crystal	symmetry	case	observed	method	remark	result
orthorhombic Zr4Pd2Bi3Sb3	Fmm2, no. 42	-	-	HSE06	doubtful: it includes the strain energy of another functional's geometry	mixing energy relative to Zr2PdSb3 and Zr2PdBi3 in the P-4m2 structure 23.31 meV/atom
monoclinic In2ZrCl6	C2/m, no. 12	(001) slab, 11.5 Å thick	-	PBEsol	-	mean distance to the closest neighbouring atom 2.591 Å; slab thickness d between the centres of the outermost atoms 8.681 Å; smallest interatomic separation 2.447 Å
GdAlO3 perovskite	Pnma, no. 62	Cd dopant on an Al site, 25% Cd doping	-	PBEsol	-	largest local magnetic moment (spin contribution) 6.855 Bohr magnetons
orthorhombic Ca2Pt3PdSi4	C222, no. 21	neutral native Pt interstitial, 30-atom supercell, elemental reference states	-	optB88-vdW	doubtful: it includes the strain energy of another functional's geometry	energy of formation 1.5 eV
Rb3PtO4	I4/mmm	-	-	EV93	-	average DOS within approximately ±0.4 eV of the Fermi level 0.967 states/eV per atom
Rh6PtGa	C2/m	neutral Ga-on-Rh antisite (next to 2 Ga, 2 Pt and 8 Rh), 32-atom cell	-	r2SCAN	-	average outward movement of the atoms coordinating the defect site 0.005 Å; largest displacement of a host atom 0.095 Å
triclinic Ga5Al2As2Sb5	P1, no. 1	Bi dopant on a Sb site (site 1 of 5), 1 of 10 replaced	-	r2SCAN	-	lattice parameter a 4.270 Å; cell parameter along the b axis 6.005 Å; unit-cell parameter c 15.39 Å; average distance from the impurity site to the 4 nearest atoms 2.708 Å; per-atom volume change ΔV/V0 0.715 %
α-Sr2VO4	I4/mmm	Ga substituting for V, 1 in 5	-	r2SCAN	-	lattice parameter a 3.817 Å; unit-cell parameter c 12.59 Å; average distance from the impurity site to the 6 nearest atoms 1.980 Å; per-atom volume change ΔV/V0 0.341 %
monoclinic BS2	P21/c, no. 14	C dopant on a B site (site 2 of 2), 1 of 8 replaced	-	HSE06+D3(BJ)	doubtful: it includes the strain energy of another functional's geometry	substitutional energy 3.4 eV
monoclinic K2CoF2Br2	C2/m, no. 12	Cl dopant on a Br site, 12.5% Cl doping	-	PBEsol	-	net spin magnetic moment per cell 12 Bohr magnetons; largest local magnetic moment (spin contribution) 2.534 Bohr magnetons
FePd2Au	P4/mmm	(110) surface, 5.9 Å film	-	HSE12s	-	calculated band gap 0.0 eV
double perovskite LiLa2RuO6	-	neutral H interstitial, 40-atom supercell, elemental reference states	-	HSE06	not the ground state; doubtful: it includes the strain energy of another functional's geometry	energy of formation -0.3 eV
tetragonal PtCu2	I41/amd, no. 141	(001) slab, 16.7 Å thick	-	MEAM (force field)	-	surface energy γ 2.0 J/m2
tetragonal Zn3GaO4	I-42m, no. 121	-	-	HISS	-	average DOS within approximately ±0.4 eV of the Fermi level 0.088 states/eV per atom
orthorhombic Pb2SnS3	Immm, no. 71	(100) slab, 4.1 Å thick	-	TASK	-	VBM depth below vacuum 4.9 eV
BaTlSb	P63mc	(10-10) surface, 4.2 Å film	-	PBEsol	-	mean distance to the closest neighbouring atom 3.015 Å; slab thickness d between the centres of the outermost atoms 3.264 Å; smallest interatomic separation 2.889 Å
monoclinic Li2TaO3	C2/m, no. 12	-	-	r2SCAN	-	electron effective mass 1.65 mₑ
cubic Mg2AuAg	Fm-3m, no. 225	(110) slab, 6.9 Å thick	-	HSEsol	-	workfunction 4.0 eV
orthorhombic SnSe2	Fdd2, no. 43	-	SnSe2 (P-3m1): volume 25.64 Å³/atom (diffraction)	PBEsol	-	volume 34 A^3/atom
tetragonal LaIrRhAs2	P4/nmm, no. 129	(100) slab, 8.6 Å thick	-	HSE06	-	average DOS within approximately ±0.2 eV of the Fermi level 0.275 states/eV per atom
15R-SiC	-	Ge dopant on a Si site (site 5 of 5), 1 of 35 replaced	-	r2SCAN	-	lattice parameter a 3.083 Å; unit-cell parameter c 37.83 Å; average distance from the impurity site to the 4 nearest atoms 1.960 Å; per-atom volume change ΔV/V0 0.431 %
monoclinic CoAgCu	C2/m, no. 12	-	-	r2SCAN	-	average DOS within approximately ±0.4 eV of the Fermi level 0.567 states/eV per atom; near-EF spin polarization -52.24 %; largest local magnetic moment (spin contribution) 1.977 Bohr magnetons
monoclinic Fe2PtNi4	Cm, no. 8	(010) slab, 5.1 Å thick	-	PBEsol	-	average DOS within approximately ±0.2 eV of the Fermi level 1.235 states/eV per atom; near-EF spin polarization -69.31 %; largest local magnetic moment (spin contribution) 3.081 Bohr magnetons
AlB2-type MgB2	P6/mmm	(10-11) surface, 12.7 Å film	-	SevenNet-l3i5 (machine-learned potential)	-	surface energy γ 1.6 J/m2
tetragonal Co11Pb3Si2	P4/mmm, no. 123	-	-	LDA	doubtful: the cell and its end members may not have kept one structure	mixing energy relative to Co11Si5 and Co11Pb5 in the Pm-3m structure -33.10 meV/atom
cubic TiAuZn2	F-43m, no. 216	-	-	BEEF-vdW	-	average DOS within approximately ±0.2 eV of the Fermi level 0.519 states/eV per atom; ⟨vF⟩ 3.869 10⁵ m/s
tetragonal Hf2AgCu	P4mm, no. 99	(110) slab, 11.7 Å thick	-	r2SCAN	-	workfunction 4.3 eV
monoclinic NbW2MoSe8	Cm, no. 8	neutral W vacancy (site 1 of 2), 24-atom supercell	-	HSE06+D3(BJ)	-	average DOS within approximately ±0.4 eV of the Fermi level 0.049 states/eV per atom
orthorhombic Co3Si	Cmcm, no. 63	(100) slab, 9.3 Å thick	-	r2SCAN	-	mean distance to the closest neighbouring atom 2.319 Å; slab thickness d between the centres of the outermost atoms 8.620 Å; smallest interatomic separation 2.290 Å
monoclinic KSn2S4	Cm, no. 8	-	-	r2SCAN	-	harmonic mean of the directional hole effective masses 2.861 mₑ
hexagonal La5Sb3	P63/mcm, no. 193	-	-	WC	-	average DOS within approximately ±0.4 eV of the Fermi level 1.026 states/eV per atom
B11 TiAg	-	Zr dopant on a Ti site, 1 of 16 replaced	-	AM05	doubtful: it includes the strain energy of another functional's geometry	substitutional energy 0.2 eV